First-principles data

crystal  symmetry  system  functional  remark  result  measured
TeSe5  C2  (100) surface, 10.5 Å film  rev-vdW-DF2  -  CBM depth below vacuum 5.12 eV  -
ordered PbSe0.25Te0.75  No. 166  -  WC  -  computed width of the largest electronic gap close to EF 0.569 eV; computed highest occupied to lowest unoccupied eigenvalue gap 0.569 eV  -
Mo4AlS8  No. 119  (001) slab, film 14.5 angstroms in thickness  r2SCAN  -  average nearest-neighbor distance ⟨dNN⟩ 2.303 Å; height difference between the highest and lowest nuclei in the film 12.49 Å; shortest interatomic distance 2.269 Å  -
Ga7P4As3  Cm  S substituting for As (site 2 of 3), 1 in 9  HSE06  doubtful: it includes the strain energy of another functional's geometry  substitution energy E_sub 0.87 eV  -
Zr3NbCu2  No. 123  (110) slab, film 9.3 angstroms in thickness  r2SCAN  -  average nearest-neighbor distance ⟨dNN⟩ 2.688 Å; height difference between the highest and lowest nuclei in the film 7.338 Å; shortest interatomic distance 2.604 Å  -
Fe2Co3Ir7  Cmmm  -  v2-sregTM  -  mean density of states in a window of roughly ±0.4 eV centred on EF 1.128 states/eV per atom; spin polarisation in the vicinity of the Fermi level -4.34 %; maximum atom-resolved spin moment 2.813 Bohr magnetons  -
ordered In0.2Ga0.8N  No. 44  -  HSE06  -  computed width of the largest electronic gap close to EF 2.182 eV; computed highest occupied to lowest unoccupied eigenvalue gap 2.182 eV  In0.2Ga0.8N (alloy, P63mc): band gap = 2.4 eV (film, 298 K, n-type, corrected for Fermi energy using interpolated electron mass, resonant Raman scattering)
Pd2Ge3  No. 62  (100) slab, film 8.4 angstroms in thickness  PBEsol  -  vacuum work function 4.77 eV  -
TaNO  C2/m  (001) surface, 19.2 Å film  optB88-vdW  -  computed energy band gap 1.74 eV  bulk TaNO (C2/m): band gap = 2.03 eV (powder, optical)
InSbTe4  C2/m  (010) surface, 8.6 Å film  HSE06  -  mean density of states in a window of roughly ±0.2 eV centred on EF 0.273 states/eV per atom  -
Pt6Zn2Pb3Sb  No. 6  -  PBEsol  -  bulk modulus B 120 GPa  -
HfMnIr2  No. 225  -  r2SCAN  -  unit cell dimension a 6.332 Å; crystal density 16.17 g cm⁻³; average nearest-neighbor distance ⟨dNN⟩ 2.742 Å; shortest interatomic distance 2.742 Å  -
TaMo3Si2Ge6  No. 6  v_Mo^× defect (next to 7 Ge and 2 Si), 24-atom supercell, elemental reference states  r2SCAN  -  E_form 3.09 eV  -
NbRhAu  No. 107  -  r2SCAN  -  unit cell dimension a 3.373 Å; c-axis lattice parameter 8.644 Å  -
Pd3Au3Cu2  Immm  -  vdW-DF3-opt2  -  mean density of states in a window of roughly ±0.2 eV centred on EF 0.323 states/eV per atom  -
TiNbMoS6  -  sheet  SCAN  -  vacuum work function 6.18 eV  -